{"formula": "NbAlCo4", "sg": "Pmma, orthorhombic", "case": "2:2 superlattice", "xc": "MS1", "net magnetic moment [μB per atom]": 0.6}
{"formula": "LaGaTeSe", "sg": "Pm, monoclinic", "case": "2:2 superlattice", "xc": "MACE-MPA-0 (machine-learned potential)", "elastic Debye temperature [K]": 214.8}
{"formula": "YZnAsO", "sg": "P4/nmm, tetragonal", "xc": "r²SCAN+rVV10", "theoretical band gap [eV]": 1.6, "lab value": "band gap 1.9 eV (optical)"}
{"formula": "Y2PtAl", "sg": "Amm2, orthorhombic", "xc": "HSE", "theoretical band gap [eV]": 0.0}